Calculated properties

Q: What does PBEsol give for MoW$_6$Ta (P2/m, #10) (+2% biaxial strain in the (001) plane)?
A: The longest distance from Ta to its first shell of neighbours is 2.797 Å and the strain normal to the (001) plane is -1.599 %.

Task: estimate the PET-OMAD-S (machine-learned potential) result for Ti$_2$ZrPb$_3$O$_9$ (Cmm2, #35) (at 2.5 GPa).
Answer: volume 12.9 Å³/atom

Task: estimate the r²SCAN result for SnCuO$_2$ (I4mm, #107).
Answer: density of states within about 0.2 eV of the Fermi level 0.454 states/eV per atom, mean Fermi velocity 2.433 10⁵ m/s and spin polarisation near the Fermi level -69.14 %

Task: estimate the r²SCAN+rVV10+SOC result for KYF2I2 (R3m) (remark: doubtful: the gap is so narrow that the bands may be inverted).
Answer: electron effective mass 3.41 m_e

Task: estimate the r²SCAN result for AlF3 (Pm-3m).
Answer: volume 11.6 Å³/atom
Experiment gives AlF3 (R-3c) a volume of 10.92 Å³/atom (diffraction).

Q: What does PW91 give for CsCl-type LiAu (Pm-3m) (+2% biaxial strain in the (111) plane)?
A: The theoretical band gap is 0.00 eV.

Task: estimate the PET-OMat-S (machine-learned potential) result for HfZrSi3 (Cc) (-1.2% biaxial strain in the (001) plane).
Answer: volume 16.4 Å³/atom

Q: What does PBE0 give for Al$_3$In$_2$As$_4$Sb (Cm, #8) (on the lattice of Ga2Al3As4Sb)?
A: The theoretical band gap is 2.21 eV.

Q: What does PET-OMAD-S (machine-learned potential) give for rock-salt bismuth monoselenide (remark: doubtful: it includes the strain energy of another functional's geometry)?
A: The formation energy is -0.20 eV/atom.
Experiment gives BiSe (P-3m1) a formation enthalpy of -48.1 kJ/mol, or -0.249 eV/atom (298.15 K, direct synthesis calorimetry).

Task: estimate the PBEsol result for HfCd2 (P63/mmc).
Answer: density of states within about 0.4 eV of the Fermi level 0.948 states/eV per atom

Q: What does GW (G₀W₀@PBE) give for HfZrGe2O8 (I-4)?
A: The theoretical smallest direct gap is 5.911 eV.

Q: What does PET-OMAD-S (machine-learned potential) give for TiZrHf$_2$O$_8$ (I$\bar{4}$2m, #121) (+2% uniaxial strain along [110], other dimensions held)?
A: The energy relative to the unstrained cell is 3.458 meV/atom and the uniaxial stress, positive in tension is 5.153 GPa.